Calculated properties

Measurements on BiSCl (Pnma) find a volume of 25.79 Å³/atom (diffraction). rev-vdW-DF2 gives demicheleite-(Cl) (BiSCl) in Pnma a volume of 25.8 Å³ per atom. r²SCAN gives monoclinic Pb4CuO5 in C2/m a net moment of 0.00 μB per atom. r2SCAN+U gives rhombohedral Cs3V7O16 in R3m a largest atomic moment of 1.26 μB, a magnetisation of 0.14 T and a lead of parallel spins over the best other order of 8 meV per magnetic atom. r2SCAN+U predicts that tetragonal Ba2CrMoO6 in I4/mmm has a volume of 12.9 Å³ per atom. Experimentally, Cs2GeF6 (Fm-3m) has a volume of 20.18 Å³/atom (diffraction). GGA-PBE gives hexagonal cesium hexafluorogermanate in P6_3mc a volume of 20.6 Å³ per atom. HSE06 gives triclinic VNS4 in P-1 a calculated band gap of 2.58 eV. r²SCAN predicts that Zr2MnIrSi2 in Pmn21 has a volume of 16.1 Å³ per atom. r²SCAN gives rhombohedral ScNbOS2 in R-3m a volume of 16.2 Å³ per atom. GGA-PBE gives rhombohedral TbMg7 in R-3m (spin polarisation off) a bulk modulus of 36 GPa. r²SCAN predicts that Mn3Sb2 in Ibam has a self-consistent bound on the energy product in r2SCAN of 60 kJ/m³ and a magnetisation μ0M in r2SCAN of 0.55 T. r²SCAN gives tetragonal KFe(CN2)2 in I-42d a volume of 19.3 Å³ per atom. HSEsol gives BaLaLuO4 in Pnma a volume of 16.4 Å³ per atom.